Computed values

formula  symmetry  system  method  result  expt.
Ca2CuNiGe2  P-4m2  -  r2SCAN  density 4.949 g/cm³; mean distance to the nearest neighbour 2.628 Å; lattice constant a 4.206 Å; lattice constant c 6.593 Å; mean distance from the Cu site to its 4 nearest neighbours 2.451 Å  -
Cu2Al  I4/mmm  -  RPA@r2SCAN  formation energy -0.19 eV/atom  Cu2Al (phase not stated): formation enthalpy = -16.5 kcal/mol (298 K)
orthorhombic Sb2Se3  Pnma  +2% uniaxial strain along [001]  HSE06+D3  longest distance from Sb to its first shell of neighbours 2.958 Å; mean transverse strain -0.606 %  -
TiIrNiZn  I-4m2  -  SevenNet-l3i5 (machine-learned potential)  volume 13.7 Å³/atom  -
Sr2Ni3P4  P-4m2  -  r2SCAN  phonon-limited resistivity at 300 K 31.8 μΩ cm  -
ZrTiPd2Cu2In2  P-4m2  -  HSE06  calculated band gap 0.00 eV  -
chalcopyrite CuGaSe2  -  (110) biaxial strain, ε = +2.25%  optB88-vdW  volume 23.3 Å³/atom  unstrained CuGaSe2 (I-42d): volume = 21.76 Å³/atom (293 K, diffraction)
Al3BiSb2O6  C2/m  -  MACE-MPA-0 (machine-learned potential)  transverse speed of sound in a polycrystal 3.062 km/s; elastic Debye temperature 429.8 K  -
Mg3InN3  P4/mmm  -  HSE06  density of states within about 0.2 eV of the Fermi level 0.307 states/eV per atom  -
LaYGaIn  F-43m  -  PBEsol  elastic Debye temperature 238.1 K  -
Al2Ge2O7  C2/m  -  r2SCAN  mean electron effective mass 0.36 m_e  -
B4PAsSb2  Amm2  -  PBEsol  bulk modulus 126 GPa  -
LaRuIrB2  I-4m2  -  HSE06  formation energy -0.75 eV/atom  -
Zn4Sb2IBr  I-4  -  PBEsol  calculated smallest direct gap 0.994 eV  -
BaCa3CdTe5  Cm  -  PET-OMAD-S+D3(BJ) (machine-learned potential)  volume 30.8 Å³/atom  -
Ta4Rh3  P6/mmm  -  PET-OMat-S (machine-learned potential)  elastic constant C44 62.81 GPa; Poisson's ratio (Hill average) 0.289; longitudinal speed of sound in a polycrystal 4.971 km/s; transverse speed of sound in a polycrystal 2.709 km/s; elastic Debye temperature 353.5 K  -